DD-RSH-CAM run on quartz (SiO2) (No. 154), at 4 GPa finished: calculated minimum direct energy gap = 11.33 eV; vs experimental value: SiO2 (P42/mnm) at ambient pressure: optical gap 8.75 eV (single crystal, 290 K, optical absorption threshold)
r2SCAN meta-GGA run on Na4Ag2BrCl5 (No. 65) finished: ΔE_f = -1.59 eV atom⁻¹
r2SCAN meta-GGA run on Rb2AuBr (No. 166) finished: conduction-band effective mass = 0.41 m_e
DFT (PBEsol) run on TiVW2 (No. 123) finished: intrinsic resistivity at 300 K = 14.9 uOhm cm
r2SCAN+D3(BJ) run on infinite-layer SrCuO2 (No. 123), +0.75% uniaxial strain along [100] finished: density of states within about 0.2 eV of the Fermi energy = 0.174 states/eV per atom, mean carrier speed at the Fermi energy = 6.913 10⁵ m/s
DFT-LDA run on RhPdZnAl (No. 99), at 12 GPa finished: density of states within about 0.2 eV of the Fermi energy = 0.269 states/eV per atom, mean carrier speed at the Fermi energy = 6.420 10⁵ m/s
HSE06 hybrid DFT run on RuPdAs (No. 129) finished: volume = 15.5 Å³/atom
r2SCAN meta-GGA run on BaSrZn4In2Ga2 (No. 38), on the lattice of BaSrMg4In2Ga2 finished: softest optical mode frequency at q = 0 (negative if unstable) = 19.57 1/cm
DFT (PBEsol) run on cubic inverse perovskite Ca3GeO, +0.75% uniaxial strain along [001] finished: softest optical mode frequency at q = 0 (negative if unstable) = 101.5 1/cm
DFT-LDA run on Mg4SSe2Te (No. 25) finished: conduction-band effective mass = 0.22 m_e
r2SCAN+SOC run on Ge5C3 (No. 8) finished: density of states within about 0.2 eV of the Fermi energy = 0.100 states/eV per atom
GFN1-xTB (tight binding) run on W2MoS5Te (No. 8) finished: softest optical mode frequency at q = 0 (negative if unstable) = 86.97 1/cm
r2SCAN meta-GGA run on MnPt5 (No. 65), -1% biaxial strain in the (010) plane finished: lattice constant a = 3.864 Å, unit cell dimension b = 11.99 Å, c lattice constant = 3.878 Å, volumetric mass density = 19.04 g cm⁻³, mean distance to the closest neighbouring atom = 2.732 Å, minimum first-shell coordination distance d_min of Mn = 2.728 Å
HLE16 run on K2PtSe2 (No. 71), +2.25% shear strain between [100] and [010] finished: average electronic part of the relative permittivity = 5.034, direction-averaged n(0) = 2.244
r2SCAN meta-GGA run on TaV2W3C3 (No. 156), on the lattice of TaNb2W3C3 finished: calculated band gap = 0.00 eV
HSE06+BSE run on alpha-RbN3 finished: E_b^exc of the direct-exciton ground state = 3.468 eV, energy of the lowest optically active exciton = 4.697 eV
PBEsol+D3(BJ) run on LaIBr2 (No. 36), +2% uniaxial strain along [100], other dimensions held finished: calculated minimum direct energy gap = 2.687 eV
PET-OMat-S+D3(BJ) (machine-learned potential) run on Sc4In3N7 (R3m), -3% uniaxial strain along [0001] finished: E_strain = 10.59 meV per atom, uniaxial stress (tension positive) = -9.456 GPa
HSE06 hybrid DFT run on YAlGe (No. 11) finished: volume = 20.3 Å³/atom; vs experimental value: YAlGe (Cmcm): volume 20.31 Å³/atom (diffraction)
DFT (PBEsol) run on PbGe3 (R3m), on the lattice of SnGe3 finished: softest optical mode frequency at q = 0 (negative if unstable) = 21.99 1/cm
LDA (VWN) run on TiNb3W2Al2 (I4mm) finished: density of states within about 0.4 eV of the Fermi energy = 0.664 states/eV per atom
PET-OMat-S (machine-learned potential) run on Zr4AgZn3 (No. 123) finished: C44 = 61.31 GPa, ν_H = 0.352, aggregate compressional wave velocity V_P = 4.506 km/s, transverse wave speed c_T in a polycrystalline solid = 2.151 km/s, Debye characteristic temperature from elastic data = 269.7 K
MS-PBEl run on CaGeTe2 (P4/mmm) finished: volume = 30.2 Å³/atom
PET-OMat-S (machine-learned potential) run on NbVAu2 (No. 123), +0.75% biaxial strain in the (110) plane finished: softest optical mode frequency at q = 0 (negative if unstable) = 63.23 1/cm
HSE06 hybrid DFT run on Nb2Mn (No. 140) finished: density of states within about 0.2 eV of the Fermi energy = 0.746 states/eV per atom, spin polarization near E_F = -17.38 %, Hill-averaged shear modulus G_H = 46.07 GPa, VRH Young's modulus = 123.1 GPa, C11 = 184.9 GPa, C12 = 115.8 GPa
HISS run on SnSiC2 (Cm) finished: volume = 13.0 Å³/atom
HSE06 hybrid DFT run on MnCu2Ga (No. 225) finished: ΔE_f = -0.17 eV atom⁻¹
HSE06 hybrid DFT run on Sr2CaInC (No. 123) finished: bulk modulus = 34 GPa
vdW-DF run on KNa2Au3P2 (No. 166) finished: volume = 25.1 Å³/atom
PET-OMat-S (machine-learned potential) run on KNaMg2Bi2 (No. 99) finished: softest optical mode frequency at q = 0 (negative if unstable) = 49.18 1/cm
HSE06 hybrid DFT run on Zr4CuPd3Al4 (P2/m) finished: ΔE_f = -0.74 eV atom⁻¹
DFT (PBEsol) run on ScAl2 (No. 191) (remark: without LO-TO splitting) finished: highest optical phonon frequency at Γ = 384 1/cm